First-principles data

Calculations on tetragonal BiSbSnTe<sub>4</sub> [I-4m2] with rSCAN (remark: doubtful: it includes the strain energy of another functional's geometry) yield a formation energy per atom of -0.10 eV atom⁻¹.
Calculations on rhombohedral B<sub>3</sub>Ga<sub>3</sub>Sc [R3m] with DFT (PBEsol) yield a ρ<sub>calc</sub> of 4.154 g/cm3, an average nearest-neighbor distance of 1.938 Å, an a-axis lattice constant of 7.789 Å, a unit-cell parameter c of 6.540 Å and a mean distance d<sub>avg</sub> of the 3 nearest atoms from the Sc site of 2.396 Å.
With DFT (r2SCAN), we obtain for rhombohedral CSiTaW [R3m] (+2% biaxial strain in the (0001) plane) a density of electronic states g(E) within roughly 0.2 eV on either side of the Fermi level of 0.688 states/eV per atom and an avg. Fermi velocity v<sub>F</sub> of 4.222 10⁵ m/s.
With MACE-MPA-0 (machine-learned potential), we obtain for B-type Sc2O3 [C2/m] a formation energy per atom of -3.63 eV atom⁻¹. Experiment gives Sc2O3 (C-type, Ia-3) a formation enthalpy of -1906 kJ/mol.
With PBE+D3(BJ), we obtain for AgAuI2 [P3m1] an electron band mass of 0.17 m0.
With DFT (PBE), we obtain for GaAlN2 [P3m1] a formation energy per atom of -0.90 eV atom⁻¹.
Calculations on cubic O<sub>6</sub>Pb<sub>2</sub>ReW [Fm-3m] with SCAN (remark: doubtful: it includes the strain energy of another functional's geometry) yield a formation energy per atom of -1.49 eV atom⁻¹.
Calculations on GeSiO4 [I-4] with MACE-MPA-0 (machine-learned potential) yield an average volume per atom of 16.3 A^3/atom.
With DFT (PBEsol), we obtain for Co6TiSiGe5 [P6mm] (+0.75% uniaxial strain along [0001]) a ⟨ε<sub>⊥</sub>⟩ of -0.216 %.
With PET-OMat-S (machine-learned potential), we obtain for ilmenite NiTiO3 [R-3] (-1.2% biaxial strain in the (0001) plane) an average volume per atom of 10.2 A^3/atom. When unstrained NiTiO3 (R-3) is measured, the volume is 10.08 Å³/atom (diffraction).
With PET-MAD-S 1.6 (machine-learned potential), we obtain for trigonal AlGa<sub>3</sub>In<sub>2</sub>Sb<sub>6</sub> [P3m1] a lowest ω<sub>opt</sub>(Γ) (< 0 if imaginary) of 25.07 cm^-1.
With PBE+D3(BJ), we obtain for monoclinic I<sub>2</sub>LuNbP<sub>2</sub> [Pm] (+4.5% biaxial strain in the (100) plane, other dimensions held) (remark: doubtful) an electron band mass of 1.08 m0.